{"compound": "LuReNiAl", "space_group": "F4̄3m, No. 216", "system": "(110)-oriented surface, 6.7 Å thick film", "method": "GGA-PBE", "E_surf [J/m^2]": 1.49}
{"compound": "Pt₃Se₄Te₂", "space_group": "P3m1, No. 156", "system": "Bi(Te) (site 1 of 2), substituted fraction x = 1/8", "method": "GGA-PBE", "DOS within ~0.4 eV of E_F [states/eV per atom]": 0.294}
{"compound": "ordered Ge₀.₂₅Si₀.₇₅O₂", "space_group": "P2/m, No. 10", "system": "V(Ge)⁰, simulation box of 48 atoms", "method": "LDA", "remark": "doubtful: the moment doesn't fit the electron count, so bands are partly filled on this k-mesh", "calculated maximum gap around the Fermi energy [eV]": 3.595, "calculated E_gap (HOMO-LUMO) [eV]": 0.000}
{"compound": "HfSn₃Te₆S₂", "system": "sheet", "method": "optB88-vdW", "DOS within ~0.4 eV of E_F [states/eV per atom]": 0.344}
{"compound": "Cd₂HgF₆", "space_group": "P3̄m1, No. 164", "system": "Cu(Cd), substituted fraction x = 1/8", "method": "r²SCAN", "ΔE_sub [eV]": 2.71}
{"compound": "Pd2PtNi12", "space_group": "C2/m", "method": "EAM (force field)", "compression modulus [GPa]": 174}
{"compound": "GeSb₂Se₄", "space_group": "R3m, No. 160", "system": "sheet, layer count 1", "method": "LDA", "remark": "doubtful: the gap is so narrow that the bands may be crossed or inverted", "calculated min. direct gap [eV]": 0.385}
{"compound": "LiBaGaP₂", "space_group": "I4̄m2, No. 119", "system": "(100)-oriented surface, 4.0 Å thick film", "method": "GGA-PBEsol", "CBM depth below vacuum [eV]": 2.67}
{"compound": "hcp Pb", "space_group": "P6₃/mmc, No. 194", "system": "(0001)-oriented surface, 14.6 Å thick film", "method": "GGA-PBEsol", "DOS within ~0.2 eV of E_F [states/eV per atom]": 0.669}
{"compound": "Hf₂Mo₂CN", "space_group": "Cmmm, No. 65", "method": "GGA-PBE", "DOS within ~0.4 eV of E_F [states/eV per atom]": 0.601}
{"compound": "Li2PtSb", "space_group": "F-43m", "system": "neutral Pt vacancy, 32-atom cell, from the pure elements", "method": "SevenNet-0 (machine-learned potential)", "E_f [eV]": 1.06}
{"compound": "In₂AlAs₃", "space_group": "I4̄m2, No. 119", "method": "GGA-PBE", "average volume per atom [Å^3/atom]": 27.4}
{"compound": "TiMoN₂", "space_group": "P3̄m1, No. 164", "method": "GGA-PBEsol", "average volume per atom [Å^3/atom]": 9.6}
{"compound": "Bi₂Se₃", "space_group": "C2/m, No. 12", "method": "PBE+D3(BJ)", "compression modulus [GPa]": 38, "experimental value": "Bi2Se3 (R-3m): bulk modulus 32.9 GPa (powder, equation-of-state fit)"}
{"compound": "PbSnSSe", "space_group": "R3m, No. 160", "system": "(112̄0)-oriented surface, 12.6 Å thick film", "method": "GGA-PBEsol", "ionization potential [eV]": 4.68}
{"compound": "LiGe", "space_group": "I4₁/amd, No. 141", "system": "(001)-oriented surface, 22.9 Å thick film", "method": "GGA-PBE", "DOS within ~0.2 eV of E_F [states/eV per atom]": 0.190}